| crystal | symmetry | theory | remark | K_0 [GPa] | experiment |
|---|---|---|---|---|---|
| cubic CdPd2Cu | Fm-3m | DFT-PBEsol | - | 157 | - |
| monoclinic Rb2PbI4 | C2/m | DFT-PBEsol | - | 12 | - |
| KNa2AuS2 | Pnnm | hybrid DFT (HSE06) | - | 17 | - |
| tetragonal InGa2P2As | I-4m2 | GFN1-xTB (tight binding) | - | 70 | - |
| cubic CdHf3N4 | Pm-3m | BEEF-vdW | - | 233 | - |
| rhombohedral Mg2SiGeO6 | R3 | DFT-PBEsol | - | 189 | - |
| half-Heusler HfRhBi | - | DFT (LDA) | - | 151 | - |
| CaSn2 | P-3m1 | PET-OMat-S (machine-learned potential) | - | 42 | - |
| hexagonal ZrCuSn | P-6m2 | hybrid DFT (HSE06) | - | 116 | - |
| orthorhombic NbTaMo4 | Cmmm | SevenNet-l3i5 (machine-learned potential) | - | 227 | - |
| orthorhombic IrPTe | Pca21 | PET-MAD-S 1.6 (machine-learned potential) | - | 145 | - |
| orthorhombic Sr2Y2AgAuSe6 | Amm2 | DFT-PBEsol | - | 52 | - |
| rhombohedral TaW6 | R-3m | GFN1-xTB (tight binding) | - | 320 | - |
| orthorhombic Ti2Ag5Au | Cmmm | EAM (force field) | - | 117 | - |
| rock-salt lead selenide | - | DFT-PBEsol | - | 54 | bulk modulus = 47.9 GPa (rock salt, 298 K, high-pressure neutron powder diffraction) |
| tetragonal RuRh2Al3 | P4/mmm | hybrid DFT (HSE06) | - | 220 | - |
| hexagonal Sr2AgAu3Al6 | P-6m2 | hybrid DFT (HSE06) | - | 81 | - |
| monoclinic NaAuPbTe2 | P2/c | DFT-PBEsol | - | 27 | - |
| orthorhombic LiAgO | Cmmm | HISS | - | 85 | - |
| cubic YCo2Sn | Fm-3m | hybrid DFT (HSE06) | doubtful | 90 | - |
| monoclinic Sn2TeSe5S | Cm | rVV10 | - | 32 | - |
| cubic Cu6Ga2N | Fm-3m | PET-OMAD-S (machine-learned potential) | - | 135 | - |
| NbRuMo4 | P3m1 | DFT-PBEsol | - | 268 | - |
| In2SiO | R-3m | hybrid DFT (HSE06) | - | 80 | - |
| tetragonal LiCa2BiO | P4/mmm | DFT-PBEsol | - | 57 | - |
| monoclinic Na6Al2As3P | Cm | PET-OMAD-S+D3(BJ) (machine-learned potential) | doubtful: it relaxed to a cell whose proportions differ from the given one's by over 8% | 28 | - |
| hexagonal PtCdAg2 | P-6m2 | SevenNet-0 (machine-learned potential) | - | 109 | - |
| Rb3O4F | I4/mmm | hybrid DFT (HSE06) | - | 22 | - |
| orthorhombic WPt | Pmma | hybrid DFT (HSE06) | - | 332 | - |
| cubic ScCdPt4 | F-43m | DFT-PBEsol | - | 197 | - |
| rhombohedral Mg3Pd3In | R-3m | DFT-PBEsol | - | 94 | - |
| rhombohedral AgBiSTe | R3m | PET-OMAD-S (machine-learned potential) | - | 58 | - |